First-principles data

formula & symmetry & system & functional & remark & result & experimental value \\
\hline
CuAl$_{4}$ & No. 166 & fixed AgAl$_{4}$ cell & DFT (r2SCAN) & - & ρ$_{ph}$(300 K) in the ab plane 6.571 uOhm cm; phonon-induced electrical resistivity in the c direction at 300 K 7.956 uOhm cm; electron-phonon coupling constant λ 0.517; conduction-electron mean free path at 300 K 12.55 nm & - \\
ZrAu & No. 129 & - & r2SCAN-L & - & average volume per atom 20.2 Å3/atom & - \\
MgZr$_{4}$Zn & No. 123 & - & DFT (LDA) & doubtful: it relaxed to a cell whose proportions differ from the given one's by over 8% & average volume per atom 20.1 Å3/atom & - \\
Ta$_{3}$CuAl$_{2}$ & No. 10 & - & r2SCAN+rVV10 & doubtful: it includes the strain energy of another functional's geometry & formation energy per atom -0.14 eV atom⁻¹ & - \\
Te$_{4}$O$_{9}$ & No. 148 & - & DFT (LDA) & doubtful: it includes the strain energy of another functional's geometry & formation energy per atom -1.34 eV atom⁻¹ & - \\
NbW$_{3}$ & No. 123 & - & DFT (LDA) & without LO-TO splitting & maximum zone-center phonon frequency (no LO-TO splitting) 264 1/cm & - \\
TaMoInC & P-6m2 & - & PBEsol+DMFT & - & max. long-lived d moment (PM state) 0.095 μB; highest instantaneous on-site magnetic moment of the d electrons 1.758 μB; quasiparticle mass enhancement 1/Z 1.074 & - \\
ScPtNiGa & No. 187 & - & DFT (PBEsol) & - & resistivity ρ at 300 K 28.3 uOhm cm & - \\
Ca$_{2}$PtAu & No. 38 & - & hybrid DFT (HSE06) & without LO-TO splitting & maximum zone-center phonon frequency (no LO-TO splitting) 205 1/cm & - \\
SiO$_{2}$ & No. 14 & biaxial ε$_{∥}$ = -0.8%, (001) plane & non-SCC DFTB (tight binding) & - & average volume per atom 13.2 Å3/atom & unstrained SiO2 (P3221): volume 12.54 Å³/atom (diffraction) \\
RhCu$_{2}$In & No. 123 & +2.4% uniaxial strain parallel to [001] & hybrid DFT (HSE06) & - & calculated energy gap 0.00 eV & - \\
cubic perovskite BaMoO3 & Pm-3m & -1% uniaxial strain along [001] & hybrid DFT (HSE06) & - & average volume per atom 12.9 Å3/atom & - \\
alpha-PbO2-type GeO$_{2}$ & - & under +1.5% shear between [010] and [100] & DFT (PBEsol) & - & lowest zone-center optical phonon frequency (negative if imaginary) 188.7 1/cm; average ε$_{∞}$ 4.591; n$_{∞}$ (orientational average) 2.143 & unstrained GeO2 (P42/mnm): electronic permittivity 4.4 (along c); unstrained GeO2 (hexagonal, P3121): refractive index 1.71 \\
KAl$_{2}$BiO$_{6}$ & No. 146 & pressure: 8 GPa & DFT (r2SCAN) & without LO-TO splitting & maximum zone-center phonon frequency (no LO-TO splitting) 793 1/cm & - \\
rubidium lithium copper sulfide RbLi2CuS2 & I4/mmm, no. 139 & - & DFT (r2SCAN) & - & average volume per atom 21.8 Å3/atom & - \\
MgScTi & No. 156 & fixed MgScZr cell & hybrid DFT (HSE06) & - & density of states within about 0.2 eV of the Fermi energy 0.737 states/eV per atom; ⟨v$_{F}$⟩ 2.350 10⁵ m/s & - \\